{"compound": "Cu3Ti4YO12", "space_group": "No. 204", "system": "under uniaxial strain of +0.8% in the [111] direction", "method": "DFT (PBEsol)", "density of states within about 0.4 eV of the Fermi energy [states/eV per atom]": 0.343, "maximum site-projected spin moment [μ_B]": 0.000}
{"compound": "Ge2Si3C3Sn2", "space_group": "No. 160", "system": "(0001) plane strained biaxially by +1%", "method": "PET-OMat-S (machine-learned potential)", "total energy per atom referenced to zero strain [meV atom⁻¹]": 2.264, "average in-plane stress (tensile positive) [GPa]": 2.075}
{"compound": "SrCaNb2O6", "space_group": "P4/mmm", "method": "DFT (PBE)", "remark": "without LO-TO splitting", "ω_max(Γ) [cm-1]": 696}
{"compound": "Tl2MoKF6", "space_group": "No. 225", "method": "HSE06@PBE", "maximum site-projected spin moment [μ_B]": 2.456}
{"compound": "Zn5Mg3O8", "space_group": "No. 6", "system": "under uniaxial strain of -1% in the [001] direction", "method": "MACE-MPA-0 (machine-learned potential)", "total energy per atom referenced to zero strain [meV atom⁻¹]": 0.414, "stress along the uniaxial loading direction (positive for tension) [GPa]": -1.072}
{"compound": "HfNbGe4", "space_group": "F222", "system": "-1.5% biaxial strain in the (001) plane", "method": "PET-MAD-S 1.6 (machine-learned potential)", "volume per atom [A^3/atom]": 16}
{"compound": "NbLuSe4", "system": "2D form, uniaxially strained in-plane by -0.75%, normal to a shortest lattice vector", "method": "DFT (PBE)", "density of states within about 0.2 eV of the Fermi energy [states/eV per atom]": 0.159, "total energy per atom referenced to zero strain [meV atom⁻¹]": 0.440, "σ2D (uniaxial, tensile positive) [N/m]": -0.404}
{"compound": "cubic Na3SbSe4", "system": "(001) plane strained biaxially by +2%", "method": "DFT (LDA)", "theoretical minimum direct energy gap [eV]": 0.798}
{"compound": "Li4AsCl", "space_group": "R-3m", "method": "PET-OMat-S (machine-learned potential)", "bulk modulus K [GPa]": 19}
{"compound": "VSe", "space_group": "No. 63", "method": "hybrid DFT (HSE06)", "net spin moment [μB/atom]": 0.0}
{"compound": "Sn2GeSb", "space_group": "Cm", "method": "PBE+D3", "remark": "without LO-TO splitting", "ω_max(Γ) [cm-1]": 151}
{"compound": "Rb2Mg2SbBi", "space_group": "No. 99", "method": "GW (G0W0 from PBE)", "theoretical bandgap energy [eV]": 1.0}
{"compound": "Ba2FeNbO6", "space_group": "P4/mmm", "system": "+2.4% biaxial strain in the (001) plane", "method": "DFT (PBEsol)", "net spin moment [μB/atom]": 0.4}
{"compound": "LiAlPtSn", "space_group": "F-43m", "system": "on the lattice of LiMgPtSn", "method": "MACE-MPA-0 (machine-learned potential)", "longitudinal sound velocity vl (polycrystalline) [km/s]": 3.057, "vt (polycrystal) [km/s]": 0.527, "Debye temperature from elastic constants [K]": 69.74}
{"compound": "BiWI", "space_group": "No. 187", "system": "pressurized to 1 GPa", "method": "revPBE", "density of states within about 0.2 eV of the Fermi energy [states/eV per atom]": 0.930}
{"compound": "beta-tridymite SiO2", "system": "pressurized to 6 GPa", "method": "HSE06@PBE", "theoretical minimum direct energy gap [eV]": 7.283, "measured": "SiO2 (P42/mnm) at ambient pressure: optical gap 8.75 eV (single crystal, 290 K, optical absorption threshold)"}